Simulation summary

TiAg5 in P4/mmm by r2SCAN -> net moment 0.23 μB/atom
BaCaMnO4 in I4mm, +1% uniaxial strain parallel to [001] by r2SCAN+rVV10 -> net moment 0.00 μB/atom
VTi2Si2C5 in P3m1 by r2SCAN -> net moment 0.09 μB/atom
Cd2NiO3 in P-3m1, parallel spin configuration by LDA -> net moment 0.33 μB/atom
Hf2ZrCo3 in P4/mmm by r2SCAN (remark: doubtful) -> net moment 0.49 μB/atom
CrV2NbN4 in R3m by r2SCAN -> net moment 0.66 μB/atom
CrRhAs in P-62m, parallel spin configuration by r2SCAN -> net moment 1.30 μB/atom
C6H23N3NiO7Te in P-1 by PBEsol+SOC -> net moment 0.05 μB/atom
VWS3Se in P3m1, pressurized to 4 GPa by MS-PBEl -> net moment 0.15 μB/atom
Ni5Au in P4/mmm by PBEsol -> net moment 0.46 μB/atom
Mn6Te5S in R3 by HISS -> net moment 0.00 μB/atom
Fe3Sn in P63/mmc, +1% (10-10) biaxial strain by TM -> net moment 1.71 μB/atom; vs experiment: unstrained Fe3Sn (P63/mmc): saturation moment per atom = 1.7 μB (single crystal, 2 K, SQUID magnetometry)
TiFe3PtNi in Amm2 by vdW-DF2 (remark: doubtful) -> net moment 1.07 μB/atom
Au6Mn5 in Immm, pressurized to 4 GPa by PBEsol -> net moment 0.37 μB/atom
Mn5Zn in Cmmm by r2SCAN (remark: doubtful) -> net moment 0.42 μB/atom
FeCo2Ir2ZnGa2 in P4mm by PBEsol -> net moment 0.58 μB/atom
Au2CoGeS4 in Pmn21, antiferromagnetic order between adjacent (001) planes by HSE06 -> net moment 0.00 μB/atom
hexagonal Mn3Sn in P63/mmc by HSE12 -> net moment 3.13 μB/atom
Cr3Au5 in Cmmm, -1.5% (001) biaxial strain by r2SCAN (remark: not the ground state) -> net moment 1.59 μB/atom
FeMn2Ni in P2/m by AM05 (remark: doubtful) -> net moment 0.28 μB/atom
Na2MnSnSe4 in I-4, ε = +2.4% along [001], all other strain components zero by PBEsol -> net moment 0.00 μB/atom
Ti2VSSe5 in P3m1 by LDA -> net moment 0.11 μB/atom
Co2PtPd in Pmmm, in the Co2PtCu lattice by HSE06 -> net moment 1.20 μB/atom
HoSCl in Pmmn, pressurized to 8 GPa by HSE06+D3(BJ) -> net moment 1.33 μB/atom